{"compound": "WS2 with Nb impurities at 10^20.55 cm⁻³, grown at 1100 °C under conditions corresponding to 0.88 on a scale from anion-poor (0) to anion-rich (1)", "method": "HSE06 defect energies with mass action", "log₁₀(p/cm⁻³)": 20.55, "supersaturation (μ − μ_sat) [eV]": -0.112}
{"compound": "B6 Hf3 Nb2", "space_group": "Cmmm, #65", "system": "(1 5 1) surface", "method": "DFT-r2SCAN", "γ_surf [J/m²]": 3.08}
{"compound": "Si:B ([B] = 10^20.02 cm⁻³) grown at 775 °C", "method": "VASP (PBEsol)", "remark": "an upper limit", "log10 of the compensating charge concentration in cm⁻³": 12}
{"compound": "H2 K2 O5 Te1", "space_group": "P-1, #2", "method": "DFT-PBEsol", "total magnetic moment per atom [μB per atom]": 0.00}
{"compound": "Pd-on-Pd(100) growth (strain −2%, substrate temperature 560 K, deposition rate 5 ML/s)", "method": "PBE barriers and bonds in kinetic Monte Carlo", "log10(island count per cm2)": 12.32, "uncovered seed fraction at 1 ML [%]": 4.78}
{"compound": "ThOS", "space_group": "P4/nmm", "experiment": "band gap = 2.22 eV (single crystal, single-crystal optical absorption)", "method": "DFT-HSE06", "calculated minimum direct band gap [eV]": 2.05}
{"compound": "Br1 O2 Sn2 Tl1", "space_group": "Cmcm, #63", "method": "HSE06+D3", "total magnetic moment per atom [μB per atom]": 0.00}
{"compound": "In1 La2 Rh2", "space_group": "P4/mbm, #127", "method": "DFT-r2SCAN", "ΔHf [eV/atom]": -0.78}
{"compound": "ZrO2: monoclinic ZrO2 with 1 Nb added, and 1 O and 1 Zr removed, in charge state +1, structure 13daff", "method": "DFT-r2SCAN", "energy change from the start [eV]": -0.28}
{"compound": "Ac1 Ga1 Ge1", "space_group": "P-6m2, #187", "system": "(11-20) surface", "method": "DFT-r2SCAN", "γ_surf [J/m²]": 0.75}
{"compound": "GaSe with Cu impurities at 10^16.55 cm⁻³, grown at 900 °C under conditions corresponding to 1 on a scale from anion-poor (0) to anion-rich (1)", "method": "Our DFT code (r2SCAN)", "log₁₀(p/cm⁻³)": 14.77, "log10 of the compensating charge concentration in cm⁻³": 14.02, "log10 concentration at the solubility limit (at./cm³)": 18.12, "supersaturation (μ − μ_sat) [eV]": -0.464}
{"compound": "O6 U1 W1", "space_group": "R-3, #148", "method": "DD-r2SCANH with spin-orbit coupling", "calculated band gap Eg [eV]": 3.06}
{"compound": "As2 Na2 Ra1 Sr1", "space_group": "P4/nmm, #129", "method": "DFT-HSE06", "calculated band gap Eg [eV]": 1.03}
{"compound": "Ir1 Os1 Yb2", "space_group": "Fm-3m, #225", "method": "r2SCAN+rVV10", "ΔHf [eV/atom]": -0.21}
{"compound": "Nd2 O2 Te1", "space_group": "I4/mmm, #139", "experiment": "volume = 20.75 Å³/atom (diffraction)", "method": "r2SCAN+rVV10", "V/N [Å^3/atom]": 21.1}
{"compound": "Rh1 Th3", "space_group": "Pnma, #62", "method": "DFT-r2SCAN", "V/N [Å^3/atom]": 28.4}
{"compound": "ZnTe–CdTe alloy (10% CdTe) doped with P to 10^20 cm⁻³, grown at 650 °C, anion share 0 and a hydrogen partial pressure of 10^−1 bar, with a post-growth anneal at 400 °C", "method": "VASP (PBEsol)", "remark": "in holes, at the solubility limit", "base-10 logarithm of the doping limit per cm³": 19.90}
{"compound": "10^19.8 cm⁻³ Ga-doped Si–20 at.% Ge grown at a temperature of 900 °C", "method": "VASP (PBEsol with hybrid band edges)", "log₁₀(p/cm⁻³)": 19.80, "EA − EV [eV]": 0.0361, "log10 of the compensating charge concentration in cm⁻³": 15.09, "supersaturation (μ − μ_sat) [eV]": 0.00166}
{"compound": "In5 La9 Ru4", "space_group": "I4/mmm, #139", "method": "DFT-r2SCAN", "ΔHf [eV/atom]": -0.53}
{"compound": "Cu1 Ni3 Sn3 Zr3", "space_group": "P3m1, #156", "method": "DFT-r2SCAN", "calculated band gap Eg [eV]": 0.00}
{"compound": "Sb1 Te3", "space_group": "C2, #5", "method": "r2SCAN+rVV10", "layer exfoliation energy [meV/Å^2]": 22.2, "E_exf (no vdW term) [meV/Å^2]": 7.3}
{"compound": "Al3Sc with 6% Re substituted for Sc", "method": "Our DFT code (PBE)", "APB energy on the glide plane [mJ/m²]": 279, "cross-slip plane antiphase boundary energy [mJ/m²]": 171, "relative lattice constant change Δa/a due to the solute [%]": -1.31}
{"compound": "Bi1 I2 La2", "space_group": "P-3m1, #164", "method": "rev-vdW-DF2", "calculated band gap Eg [eV]": 0.00}
{"compound": "Ag3 Ba1 Mg2", "space_group": "I4/mmm, #139", "method": "DFT-r2SCAN", "V/N [Å^3/atom]": 26.4}
{"compound": "Ag1 Na1 O4 Sc2", "space_group": "P63/mmc, #194", "method": "DFT-r2SCAN", "ΔHf [eV/atom]": -2.81}
{"compound": "La1 Ni1 P1", "space_group": "I41md, #109", "method": "DFT-r2SCAN", "ΔHf [eV/atom]": -1.27}
{"compound": "Ca3AsN", "space_group": "Pm-3m", "experiment": "Ca3AsN (Pnma): volume = 21.45 Å³/atom (diffraction)", "method": "r2SCAN+rVV10", "V/N [Å^3/atom]": 21.1}
{"compound": "As2 K1 Rh5 Zr1", "space_group": "P4/mmm, #123", "system": "(0 0 1) surface", "method": "DFT-PBE", "γ_surf [J/m²]": 0.33}
{"compound": "Al2 Se2 Te1", "space_group": "Cc, #9", "method": "HSE06+D3", "calculated band gap Eg [eV]": 1.80}
{"compound": "As2 O51 Th27", "space_group": "I-4m2, #119", "method": "DFT-r2SCAN", "V/N [Å^3/atom]": 15.4}
{"compound": "I2 Sb2 Si1 Zn2", "space_group": "P-4m2, #115", "method": "r2SCAN+D4", "ΔHf [eV/atom]": -0.27}
{"compound": "Bi1 O2 Tl1", "space_group": "C2/c, #15", "method": "r2SCAN+rVV10", "V/N [Å^3/atom]": 20.4}